Within r2SCAN meta-GGA, Ti2Ta2CoRu3Al8 (space group Fmm2, #42) is found to have a volume of 15.4 Å³ per atom.

Within vdW-DF-cx, rutile chromium(IV) oxide (space group P4_2/mnm, #136) is found to have a volume of 9.4 Å³ per atom. As measured, it has a volume of 9.50 Å³/atom (diffraction).

Within r2SCAN meta-GGA, Sr2AlGeAs (space group P2_1/m, #11) is found to have a volume of 29.8 Å³ per atom.

Within HSE06 hybrid DFT, Sc4Y4As4BiSb3 (space group R3m, #160) is found to have a volume of 25.0 Å³ per atom.